DFT results

L12 Cu3Al by DFT-r2SCAN -> bulk modulus B0 152 GPa
Ti2CuIn in P4/mmm by r2SCAN+rVV10 -> site magnetic moment (max.) 0.74 μB, μ0M 0.00 T, abs(P(EF)) 0.00 %, E(lowest non-FM order) − E(FM) -11 meV per magnetic atom
A15 Ti3Pd, neutral vacancy on the Pd sublattice, Pd-rich by DFT-r2SCAN -> formation energy 4.17 eV
BaZnGeSe4 in Ama2 by DFT-HSE06 -> theoretical E_gap 2.49 eV [measured: band gap = 2.46 eV (powder)]
Hf2ON2 in P1, (111)-oriented surface by DFT-r2SCAN -> E_surf 1.52 J/m2
CsCdP in P63/mmc by derived from HSE06, and from the study of doping limits (r2SCAN+rVV10, against HSE06's band edges) -> energy difference between the n-type and p-type doping limits 2.10 eV
V5InC2 in Immm by DFT-r2SCAN -> volume 12.0 Å^3/atom
SnGeO4 in Cmmm by G0W0 from r2SCAN, before the exciton -> theoretical G₀W₀ quasiparticle gap (excitonic effects neglected) 3.50 eV
sigma-phase Nb2Pt by DFT-r2SCAN -> volume 17.0 Å^3/atom
Eu2InGe in Pbcm by r2SCAN+rVV10 -> elongation of the Wulff polyhedron 1.01, flatness of the Wulff construction 1.19, largest {hkl} Wulff area fraction 40 %, Wulff-averaged surface energy 0.889 J/m2, energy of formation for a particle 5 nanometres in size -0.521 eV atom⁻¹, Wadell sphericity of the Wulff polyhedron 0.95
CaY2O4 in Pnma, carriers: both by DFT-HSE06 -> minimum vertical separation between the two highest valence bands near the VBM (HSE06) 0.00 eV
La4Zr3O12 in R-3 by DFT-r2SCAN -> bulk modulus B0 148 GPa
SrHf15Ti16Al16 in P-3m1 by DFT-r2SCAN -> bulk modulus B0 106 GPa
CaGa2S4 in Cccm by a fit to the RPA's screening (on r2SCAN's bands) -> screening parameter μ 1.26 Å⁻¹
rock-salt ZrN in Fm-3m by r2SCAN, quasi-harmonic to first order -> average linear CTE at 300 K (r2SCAN) 6.7 10⁻⁶/K, r²SCAN mean coefficient of linear thermal expansion (CLTE) between 300 and 1000 K 7.9 10⁻⁶/K, Grüneisen γ (300 K, r²SCAN) 1.87, thermal pressure coefficient αK_T at 300 K calculated with r²SCAN 5.18 MPa/K [measured: linear thermal expansion coefficient = 7 10⁻⁶/K (ceramic)]
Y5AgTe4 in I4/m, neutral Ag vacancy, Ag-rich by r2SCAN+rVV10 -> formation energy 1.30 eV
AgZnGaSe3 in C2221 by DFT-r2SCAN -> optical dielectric constant calculated with r2SCAN 7.36
AuGa3(NO2)4(NO3)16 in C2, (11-1) surface by r2SCAN+rVV10 (remark: perhaps lowered by a distortion) -> E_surf 0.26 J/m2
V5Ir in Cmmm by DFT-r2SCAN -> volume 13.2 Å^3/atom
SrPdAs in P63/mmc, (10-12) surface by DFT-r2SCAN -> C adsorption energy (r2SCAN) 3.17 eV, *CH3 adsorption energy ΔE from r2SCAN 0.56 eV, r2SCAN adsorption energy of C relative to that of CH3 2.61 eV
SrIrO4 in C2/c by DFT-HSE06 -> theoretical direct band gap 1.92 eV
Ti2TaC2 in C2/m by DFT-r2SCAN -> crystal density 8.15 g/cm3, E_hull (compound itself excluded from the hull) 75 meV atom⁻¹, E_coh per atom 7.31 eV atom⁻¹, electronic DOS g(EF) 0.38 per eV per atom
Cd2TeS in R3m by r2SCAN+rVV10 -> bulk modulus B0 50 GPa
AlGe in P21/c by DFT-r2SCAN -> shear modulus μ 48 GPa, Young's modulus (Y) 115 GPa
Ti5N2 in C2/c by DFT (LDA) -> ΔEf -1.34 eV atom⁻¹
Mg2CdSe3 in Cc by r2SCAN+rVV10 -> ΔEf -1.21 eV atom⁻¹
K2TiO3 in Cmcm, (110)-oriented surface by DFT-r2SCAN -> E_surf 0.49 J/m2
Pd4Ge in P-1, F interstitial defect by DFT-r2SCAN -> interstitial fluorine binding energy 0.50 eV, ΔV on adding one F atom 18.4 Å³, net spin moment change of the simulation cell after inserting one fluorine atom 0.00 μB
Li16Mn7SiTe8O48 in R3 by r2SCAN+U -> bulk modulus B0 160 GPa
Cu2Si in Fm-3m by DFT-r2SCAN -> √⟨v_F²⟩ 11.19 10⁵ m/s, ωp (E ∥ a) 9.23 eV, ωp,b 9.23 eV, unscreened plasma frequency along c 9.23 eV
Y3AlSe6 in Cmc21, (021)-oriented surface by r2SCAN+rVV10 -> E_surf 0.67 J/m2
Sc5O7 in C2/m by r2SCAN+rVV10 -> net magnetic moment μ 0.00 Bohr magnetons per atom